Compound, Symmetry, Case, Theory, Remark, Result, expt.
AuScO2, R-3m, -, PET-OMat-S (machine-learned potential), without LO-TO splitting, highest phonon wavenumber at q = 0 (without LO–TO splitting) 633 cm^-1, -
orthorhombic Ti2TaNi6Pt3, Pmm2, -, PET-OMat-S (machine-learned potential), -, incompressibility 211 GPa, -
vacancy-ordered double perovskite Cs2TeCl6, Fm-3m, -0.5% uniaxial strain along [110], LDA, -, calculated minimum direct band gap 2.507 eV, -
orthorhombic Se (selenium), Pbam, -, r²SCAN+D3(BJ), doubtful: it includes the strain energy of another functional's geometry, structural energy difference relative to the P3121 form 178.1 meV/atom, -
trigonal ordered Cd0.5Zn0.5Te, P3m1, -, PBE, -, V/N 33.1 A^3/atom, -
NaOH, Pbcm, -, SevenNet-0 (machine-learned potential), -, ΔH_f -1.35 eV/atom, "NaOH (rhombic, Cmcm): formation enthalpy -1.47 eV/atom (298 K)"
hexagonal WHfS2Se2, P-6m2, on the lattice of WMoS2Se2, r²SCAN, -, DOS near E_F (about ±0.2 eV) 0.266 states/eV per atom, -
Sn3Ge3N8, R3, -, PET-OMat-S (machine-learned potential), -, C44 51.66 GPa, -
orthorhombic SnGeSi2O8, Imm2, -, PBEsol, -, lattice constant a 6.163 Å; b lattice parameter 6.315 Å; cell length c 5.758 Å; density 5.565 g cm⁻³; average nearest-neighbor distance ⟨d_NN⟩ 1.807 Å, -
rhombohedral NaSbSe2, R-3m, -, PBEsol, -, lattice constant a 4.088 Å; cell length c 21.01 Å; density 4.960 g cm⁻³; average nearest-neighbor distance ⟨d_NN⟩ 2.905 Å, "NaSbSe2 (β, NaCl type, high-temperature modification, Fm-3m): density 4.73 g/cm³ (X-ray density)"
orthorhombic TaNbAsP, Imm2, -, PBEsol, -, lattice constant a 3.346 Å; b lattice parameter 3.405 Å; cell length c 11.44 Å; density 9.675 g cm⁻³; average nearest-neighbor distance ⟨d_NN⟩ 2.538 Å; shortest P–X distance (X in the first shell) 2.511 Å, -
rhombohedral KRbMn2O3, R-3m, -, PBEsol, not the ground state, V/N 23.4 A^3/atom, -
α-FeSO4, Cmcm, no spin, HSE06, -, calculated VBM–CBM gap 3.96 eV, -
monoclinic GaB4P5, Cm, "+2.4% biaxial strain in the (001) plane, other dimensions held", PBEsol, -, average nearest-neighbor distance ⟨d_NN⟩ 2.020 Å; shortest P–X distance (X in the first shell) 1.971 Å; longest P bond length in the first coordination shell 2.062 Å, -
Zr2Ti3N5, I4/mmm, +0.75% biaxial strain in the (001) plane, revPBE, -, DOS near E_F (about ±0.2 eV) 0.427 states/eV per atom, -
monoclinic Co3Ni2Si10, C2/m, -, GFN1-xTB (tight binding), -, V/N 14.1 A^3/atom, -
CaTi2O4, Cmcm, +1.6% uniaxial strain along [010], PBE, -, lattice constant a 3.057 Å; b lattice parameter 9.968 Å; cell length c 10.09 Å; density 4.318 g cm⁻³; average nearest-neighbor distance ⟨d_NN⟩ 2.062 Å; shortest Ti–X distance (X in the first shell) 1.971 Å, "CaTi2O4 (Cmcm): a = 3.136, b = 9.727, c = 9.976 Å (diffraction, on the paper's own axes)"
tetragonal AlAsO4 (aluminum arsenate), I-4, "-3% uniaxial strain along [001], other dimensions held", PBEsol, without LO-TO splitting, highest phonon wavenumber at q = 0 (without LO–TO splitting) 942 cm^-1, -
wurtzite CdSe, P63mc, -0.75% biaxial strain in the (0001) plane, PBE, -, elastic strain energy 0.796 meV/atom; average in-plane stress (σ_xx + σ_yy)/2 (tensile > 0) -0.581 GPa, -
OsRh3B8, Amm2, -, PBE, -, DOS near E_F (about ±0.4 eV) 0.409 states/eV per atom, -
orthorhombic ordered Hf0.25Ti0.75O2, Immm, -, PBE, -, V/N 11.2 A^3/atom, -
cubic NiAs2 (nickel diarsenide), Fm-3m, +0.5% uniaxial strain along [110], PBEsol, -, softest optical mode frequency at q = 0 (negative if unstable) 167.8 cm^-1, -
tetragonal HfO2 (hafnium oxide), P42/nmc, at 9 GPa, LDA, -, volumetric change -3.595 %, -
MnNi6Al, P4/mmm, -, r²SCAN, -, total magnetic moment per atom 0.81 Bohr magnetons per atom, "MnNi6Al (alloy, Pm-3m): saturation moment per atom 0.4662 μB (vibrating sample magnetometer down to 4.2 K)"
hexagonal InNbC2, P63mc, -4.5% biaxial strain in the (0001) plane, GLLB-SC, doubtful, m_e* 0.39 m₀, -
hexagonal TiMn2, P63/mmc, -3% uniaxial strain along [1-100], PBEsol, -, lattice constant a 4.591 Å; cell length c 7.764 Å; density 7.226 g cm⁻³; average nearest-neighbor distance ⟨d_NN⟩ 2.389 Å; shortest Ti–X distance (X in the first shell) 2.648 Å; longest Ti bond length in the first coordination shell 2.898 Å, "unstrained TiMn2 (MgZn2 type, P63/mmc): a = 4.831, c = 7.939 Å (X-ray diffraction)"
hexagonal Co6PtNi, P-6m2, -, LDA, -, total magnetic moment per atom 1.33 Bohr magnetons per atom, -
GaAlAsSb, Pmm2, -, PBE+D3(BJ), -, ΔH_f -0.21 eV/atom, -
orthorhombic W2MoSe9, Cmmm, -, PET-OMAD-S (machine-learned potential), -, V/N 31.4 A^3/atom, -
TiSSe, -, "atomically thin sheet, +2% biaxial strain in its plane", LDA, -, work function Φ 5.62 eV, -
rhombohedral NaBiTiSnO6, R3, -3% uniaxial strain along [11-20], PET-OMat-S (machine-learned potential), -, elastic strain energy 5.989 meV/atom; uniaxial stress (tension positive) -4.809 GPa, -
monoclinic PtPdSi2, P21, -, r²SCAN, -, average nearest-neighbor distance at the 13-coordinate Pt site 2.896 Å, -